With DFT (PBE), we obtain for zinc-blende GaP an a of 5.501 Å, a density of 4.017 g/cm³ and a mean nearest-neighbour (NN) spacing of 2.382 Å. Measurements on it find a = 5.45 Å (300 K) and a density of 4138 kg/m³ (zincblende, 298 K).
Calculations on Pt2Pd2GeSi3 (space group Pm) (-3% uniaxial strain along [001]) with r2SCAN meta-GGA yield an a of 5.677 Å, a b lattice parameter of 3.624 Å, a unit-cell parameter c of 11.79 Å, a density of 10.40 g/cm³, a mean nearest-neighbour (NN) spacing of 2.438 Å and a shortest Pt–neighbor distance in the first coordination shell of 2.404 Å.
With rVV10, we obtain for GeBiSbTe4 (space group R3m) (-1.6% biaxial strain in the (0001) plane) an a of 4.331 Å, a unit-cell parameter c of 41.56 Å, a density of 6.743 g/cm³, a mean nearest-neighbour (NN) spacing of 3.049 Å, a shortest Bi–neighbor distance in the first coordination shell of 3.096 Å and a longest Bi–neighbour distance in the first coordination sphere of 3.375 Å.
With DFT (PBE), we obtain for Nb (space group #225) an a of 4.211 Å, a density of 8.264 g/cm³ and a mean nearest-neighbour (NN) spacing of 2.978 Å. In experiments on Nb (Im-3m), the density is 8.57 g/cm³ (at STP).
Calculations on CoPt2NiGe4 (space group #6) with r2SCAN meta-GGA yield an a of 5.421 Å, a b lattice parameter of 3.582 Å, a unit-cell parameter c of 6.061 Å, a density of 11.26 g/cm³, a mean nearest-neighbour (NN) spacing of 2.383 Å and a β angle of the conventional unit cell of 90.26 deg.
Calculations on Ce2Ru3Pt3B4 (space group #191) (uniaxially strained by +1.5% along [0001]) with DFT (PBEsol) yield an a of 5.619 Å, a unit-cell parameter c of 5.908 Å, a density of 12.46 g/cm³, a mean nearest-neighbour (NN) spacing of 2.270 Å, a shortest Ce–neighbor distance in the first coordination shell of 2.712 Å and a longest Ce–neighbour distance in the first coordination sphere of 2.712 Å.
With DFT (PBEsol), we obtain for InGaP2 (space group #8) (under biaxial strain of -1% in the (001) plane) an a of 13.13 Å, a b lattice parameter of 3.950 Å, a unit-cell parameter c of 11.43 Å, a density of 4.580 g/cm³, a mean nearest-neighbour (NN) spacing of 2.390 Å and a shortest In–neighbor distance in the first coordination shell of 2.499 Å.
With DFT (PBE), we obtain for Ge3Si13 (space group #6) (under biaxial strain of -1.5% in the (001) plane) an a of 6.663 Å, a b lattice parameter of 3.850 Å, a unit-cell parameter c of 13.03 Å, a density of 2.940 g/cm³, a mean nearest-neighbour (NN) spacing of 2.361 Å and a shortest Ge–neighbor distance in the first coordination shell of 2.381 Å.
With DFT (PBEsol), we obtain for ScZnAlO4 (space group #160) (under biaxial strain of -1% in the (0001) plane) an a of 3.186 Å, a unit-cell parameter c of 25.49 Å, a density of 4.476 g/cm³, a mean nearest-neighbour (NN) spacing of 1.922 Å, a shortest O–neighbor distance in the first coordination shell of 1.840 Å and a longest O–neighbour distance in the first coordination sphere of 2.118 Å.
With DFT-LDA, we obtain for RbPbI2Br (space group #47) (at p = 8 GPa) an a of 3.755 Å, a b lattice parameter of 5.351 Å, a unit-cell parameter c of 7.958 Å, a density of 6.505 g/cm³, a mean nearest-neighbour (NN) spacing of 3.007 Å and a shortest Rb–neighbor distance in the first coordination shell of 3.646 Å.
Calculations on pyrochlore Ru2Hg2O7 with DFT (PBE) yield an a of 10.29 Å, a density of 8.713 g/cm³ and a mean nearest-neighbour (NN) spacing of 2.018 Å. Measurements on Ru2Hg2O7 (Fd-3m) find a = 10.201 Å (293 K, diffraction).
Calculations on MnNiF4 (space group #65) (under biaxial strain of +2% in the (001) plane) with DFT (PBEsol) yield an a of 6.806 Å, a b lattice parameter of 6.857 Å, a unit-cell parameter c of 3.088 Å, a density of 4.369 g/cm³, a mean nearest-neighbour (NN) spacing of 2.039 Å and a shortest Ni–neighbor distance in the first coordination shell of 2.029 Å.
With DFT (PBE), we obtain for γ-Co2SiO4 an a of 8.164 Å, a density of 5.125 g/cm³ and a mean nearest-neighbour (NN) spacing of 1.788 Å. When it is measured, a = 8.14 Å (γ (spinel), single crystal, X-ray diffraction) and the density is 5.174 g/cm³ (spinel, from X-ray cell).
Calculations on CaMn2P2 (space group #164) (FM spin arrangement) with DFT (PBEsol) yield an a of 3.729 Å, a unit-cell parameter c of 6.693 Å, a density of 4.365 g/cm³ and a mean nearest-neighbour (NN) spacing of 2.357 Å.
With DFT (PBEsol), we obtain for Ba2PbSnO6 (space group #123) an a of 4.203 Å, a unit-cell parameter c of 8.417 Å, a density of 7.779 g/cm³ and a mean nearest-neighbour (NN) spacing of 2.249 Å.
Calculations on CoZnO2 (space group P3m1) (-0.75% biaxial strain in the (0001) plane) with DFT (PBE) (remark: not the ground state) yield an a of 3.216 Å, a unit-cell parameter c of 5.348 Å, a density of 5.418 g/cm³, a mean nearest-neighbour (NN) spacing of 1.978 Å, a shortest O–neighbor distance in the first coordination shell of 1.974 Å and a longest O–neighbour distance in the first coordination sphere of 2.003 Å.
With DFT (PBEsol), we obtain for SrLa2Cu2O6 (space group I4/mmm) an a of 3.826 Å, a unit-cell parameter c of 19.69 Å, a density of 6.780 g/cm³, a mean nearest-neighbour (NN) spacing of 2.116 Å, a shortest O–neighbor distance in the first coordination shell of 1.913 Å and a longest O–neighbour distance in the first coordination sphere of 2.302 Å. When it is measured, a = 3.865 Å (tetragonal).
Calculations on HfTi3N4 (space group #12) (under biaxial strain of -2.4% in the (100) plane) with DFT (PBEsol) yield an a of 10.22 Å, a b lattice parameter of 2.967 Å, a unit-cell parameter c of 10.26 Å, a density of 8.192 g/cm³, a mean nearest-neighbour (NN) spacing of 2.081 Å and a shortest Hf–neighbor distance in the first coordination shell of 2.141 Å.
Calculations on AuCuSn8 (space group #21) with r2SCAN meta-GGA yield an a of 6.409 Å, a b lattice parameter of 12.00 Å, a unit-cell parameter c of 6.434 Å, a density of 8.124 g/cm³, a mean nearest-neighbour (NN) spacing of 2.796 Å and a shortest Sn–neighbor distance in the first coordination shell of 2.776 Å.
Calculations on Co2Cu (space group I4/mcm) with DFT (PBEsol) yield an a of 5.508 Å, a unit-cell parameter c of 4.477 Å, a density of 8.873 g/cm³ and a mean nearest-neighbour (NN) spacing of 2.216 Å.
With DFT (PBEsol), we obtain for wurtzite AlN (space group P63mc) an a of 3.114 Å, a unit-cell parameter c of 4.984 Å, a density of 3.253 g/cm³, a mean nearest-neighbour (NN) spacing of 1.892 Å, a shortest Al–neighbor distance in the first coordination shell of 1.892 Å and a longest Al–neighbour distance in the first coordination sphere of 1.904 Å. When it is measured, a = 3.11, c = 4.97 Å (wurtzite) and the density is 3.25 g/cm³ (wurtzite, 300 K).
With DFT (PBEsol), we obtain for CaAu5 (space group F-43m) (-2% biaxial strain in the (111) plane) an a of 7.668 Å, a density of 15.11 g/cm³, a mean nearest-neighbour (NN) spacing of 2.838 Å, a shortest Au–neighbor distance in the first coordination shell of 2.669 Å, a longest Au–neighbour distance in the first coordination sphere of 3.400 Å and a perpendicular strain ε_⊥ along the (111) normal of 1.939 %. As measured, unstrained CaAu5 (F-43m) has a = 7.747 Å (powder).
With DFT (PBEsol), we obtain for CoNi3Ge2Si2 (space group #6) (under biaxial strain of +2.4% in the (001) plane) an a of 5.414 Å, a b lattice parameter of 3.338 Å, a unit-cell parameter c of 5.595 Å, a density of 7.167 g/cm³, a mean nearest-neighbour (NN) spacing of 2.304 Å and a shortest Ge–neighbor distance in the first coordination shell of 2.328 Å.
Calculations on Co3GeSnS2 (space group #166) (under biaxial strain of -1% in the (0001) plane) with DFT (PBEsol) yield an a of 5.064 Å, a unit-cell parameter c of 13.07 Å, a density of 7.420 g/cm³, a mean nearest-neighbour (NN) spacing of 2.267 Å, a shortest Co–neighbor distance in the first coordination shell of 2.143 Å and a longest Co–neighbour distance in the first coordination sphere of 2.143 Å.
With DFT (PBEsol), we obtain for rock-salt BaSe (space group #225) an a of 6.548 Å, a density of 5.116 g/cm³, a mean nearest-neighbour (NN) spacing of 3.274 Å, a shortest Ba–neighbor distance in the first coordination shell of 3.274 Å and a longest Ba–neighbour distance in the first coordination sphere of 3.274 Å. Experimentally, BaSe (Fm-3m) has a = 6.59 Å (rock salt) and a density of 5.02 g/cm³ (cubic, 298 K).
Calculations on Ru2Co3Si10 (space group #166) with DFT (PBEsol) yield an a of 3.762 Å, a unit-cell parameter c of 49.12 Å, a density of 5.459 g/cm³ and a mean nearest-neighbour (NN) spacing of 2.324 Å.
Calculations on Ti2Ta2Co5Ni (space group P4mm) with DFT (PBEsol) yield an a of 3.009 Å, a unit-cell parameter c of 13.99 Å, a density of 10.63 g/cm³ and a mean nearest-neighbour (NN) spacing of 2.523 Å.
With DFT (PBEsol), we obtain for InGa2N3 (space group #156) (under biaxial strain of +2% in the (0001) plane) an a of 3.359 Å, a unit-cell parameter c of 16.05 Å, a density of 6.277 g/cm³, a mean nearest-neighbour (NN) spacing of 1.991 Å, a shortest In–neighbor distance in the first coordination shell of 2.099 Å and a longest In–neighbour distance in the first coordination sphere of 2.181 Å.
Calculations on Al2B2N3P (space group #187) with rVV10 yield an a of 3.226 Å, a unit-cell parameter c of 13.98 Å, a density of 1.959 g/cm³ and a mean nearest-neighbour (NN) spacing of 1.862 Å.
With DFT (PBE), we obtain for rutile ZnF2 (space group P42/mnm) an a of 4.801 Å, a unit-cell parameter c of 3.175 Å, a density of 4.691 g/cm³, a mean nearest-neighbour (NN) spacing of 2.067 Å, a shortest F–neighbor distance in the first coordination shell of 2.067 Å and a longest F–neighbour distance in the first coordination sphere of 2.070 Å. Experiment gives it a = 4.7, c = 3.13 Å (rutile) and a density of 4.9 g/cm³ (tetragonal).
With PBE+U, we obtain for NaFeZn3F9 (space group #188) an a of 6.211 Å and a unit-cell parameter c of 12.29 Å.
Calculations on Hf2TiSiO8 (space group I-4m2) (+2% biaxial strain in the (001) plane) with DFT-LDA yield an a of 6.750 Å, a unit-cell parameter c of 6.036 Å, a density of 6.774 g/cm³, a mean nearest-neighbour (NN) spacing of 1.783 Å, a shortest Ti–neighbor distance in the first coordination shell of 1.781 Å and a longest Ti–neighbour distance in the first coordination sphere of 1.781 Å.